First-principles data

Cr2MoCN2 (P6_3/mmc) by HSE → theoretical least direct gap 0.43 eV
IrPS (P2_13) by HSE → theoretical least direct gap 3.17 eV
lanthanum vanadate (LaVO4) (P2_1/c) by HSE → theoretical least direct gap 5.25 eV, theoretical band gap with spin-orbit coupling 5.15 eV; vs observed: band gap = 3.4 eV (monoclinic monazite, powder, 300 K, diffuse reflectance)
MgInAlSnSb4 (I-4) by HSE → theoretical least direct gap 1.07 eV
IrBO3 (P63/m) by HSE → theoretical least direct gap 2.99 eV, theoretical band gap with spin-orbit coupling 2.62 eV, density 7.83 g/cm³, energy above competing phases 211 meV/atom
YWN3 (Pna2_1) by r²SCANh → theoretical least direct gap 2.30 eV, theoretical band gap with spin-orbit coupling 2.13 eV, density 8.73 g/cm³, energy above competing phases 38 meV/atom
BaAgTiSbO6 (F-43m) by HSE → theoretical least direct gap 3.47 eV
NaCl-type barium selenide by HSE → theoretical least direct gap 3.04 eV; vs observed: smallest direct gap = 3.66 eV (NaCl type, single crystal, 2 K, direct gap at X point)
Zn2Pt3O8 (P4_332) by HSE → theoretical least direct gap 2.50 eV, theoretical band gap with spin-orbit coupling 2.57 eV, density 9.18 g/cm³, energy above competing phases 65 meV/atom
TlSbSeS (P-1) by HSE → theoretical least direct gap 1.42 eV
In2Ga2Hf5O16 (C2/m) by HSE → theoretical least direct gap 5.00 eV
CaPtTe2Cl2 (P-3m1) by HSE → theoretical least direct gap 1.45 eV
CuHg2AlTe4 (I-42m) by HSE → theoretical least direct gap 0.93 eV
Al5BiSb4 (R3m) by HSE06+D3 → theoretical least direct gap 1.76 eV, density 4.82 g/cm³, energy above competing phases 18 meV/atom
Zr3WN6 (Cmc2_1) by HSE → theoretical least direct gap 2.94 eV
AgAlTeS (Cc) by HSE → theoretical least direct gap 2.43 eV
HgBe3F6 (R3m) by HSE → theoretical least direct gap 4.34 eV
HfSnCl6 (R-3) by HSE → theoretical least direct gap 3.67 eV, theoretical band gap with spin-orbit coupling 3.51 eV
AgCuSiTe3 (Cc) by r²SCANh → theoretical least direct gap 0.95 eV, density 5.75 g/cm³, energy above competing phases 18 meV/atom
MnCrNbO6 (P312) by HSE → theoretical least direct gap 2.66 eV
chalcopyrite copper aluminum ditelluride by HSE → theoretical least direct gap 2.20 eV, theoretical band gap with spin-orbit coupling 1.99 eV; vs observed: band gap = 2.06 eV (chalcopyrite, 300 K), band gap = 2.06 eV
NdTiSbO6 (P312) by r²SCANh (remark: 4f levels left out) → theoretical least direct gap 4.64 eV, theoretical band gap with spin-orbit coupling 4.43 eV
Cs6Cd6Te11 (Pmc2_1) by HSE → theoretical least direct gap 1.38 eV, theoretical band gap with spin-orbit coupling 1.29 eV
SnNb2Te4 (P2_1/c) by HSE → theoretical least direct gap 0.21 eV